Computed values

LiTaOsSn (F4̄3m) by HSE06 => calculated direct gap Eg,dir 2.189 eV, mh* (harmonic average over directions) 0.459 mₑ
Cs₂TaOI₅ (I4mm) by evGW0@PBEsol => calculated direct gap Eg,dir 3.388 eV
Ruddlesden-Popper dibarium stannate (I4/mmm), +1.5% shear, axes [110] and [001] by HSE06 => calculated direct gap Eg,dir 4.790 eV, E_strained − E_unstrained 0.537 meV/atom, shear stress 0.696 GPa
Ge4SSe3 (Pm), +1% uniaxial strain along [010] by mBJ => calculated direct gap Eg,dir 1.334 eV
Ag₂SnSiTe₄ (P1), +4.5% [010] uniaxial strain, lateral dimensions fixed by PBEsol => calculated direct gap Eg,dir 0.445 eV
Pb₃CaO₄ (Cmmm) by HSE06 => calculated direct gap Eg,dir 0.282 eV
N (elemental nitrogen) (P6₃/mmc) by LDA => calculated direct gap Eg,dir 6.310 eV; vs observed: N2 (Pa-3): optical gap = 8.5 eV (film, 6 K, VUV absorption)
Pb₂Zn₂S₃Te (Amm2), at 1 gigapascals by r²SCAN => calculated direct gap Eg,dir 1.242 eV
LaTlInSbSe₄ (P2/m) by r2SCAN0 => calculated direct gap Eg,dir 1.921 eV
Ga₅B₂P₄Sb₃ (R3m) by HSE06 => calculated direct gap Eg,dir 0.354 eV
Cu₂GaAlSe₄ (Aem2) by r²SCAN (remark: doubtful: the gap is so narrow that the bands may be crossed or inverted) => calculated direct gap Eg,dir 0.154 eV
C₂₀H₁₆Cl₄Cu₄As₄ (P1̄) by HSE06+D3(BJ) => calculated direct gap Eg,dir 2.303 eV, mh* (harmonic average over directions) 3.221 mₑ, VRH shear modulus G 4.46 GPa, Young's modulus (Voigt–Reuss–Hill average) 11.93 GPa, Voigt-Reuss-Hill Poisson ratio ν_VRH 0.337